DFT results

formula; symmetry; experimental value; theory; remark; result
PbSb2O6-type SrSb2O6; -; volume 14.35 Å³/atom (294 K, diffraction); r²SCAN+rVV10; -; mean atomic volume 14.3 Å³/atom
orthorhombic Tl5K6Rb4Cl15; Immm; -; r²SCAN, of the electrons alone, at long wavelengths; -; "Δn 0.056; index of refraction 1.684"
rhombohedral Co2C3N6; R-3c; -; r²SCAN; -; "density 3.71 g/cc; energy relative to competing phases 172 meV per atom; cohesion energy 5.37 eV atom⁻¹"
monoclinic ZnSr2TeO6; C2/m; -; r²SCAN; without LO-TO splitting; highest phonon wavenumber at q = 0 (without LO–TO splitting) 737 cm⁻¹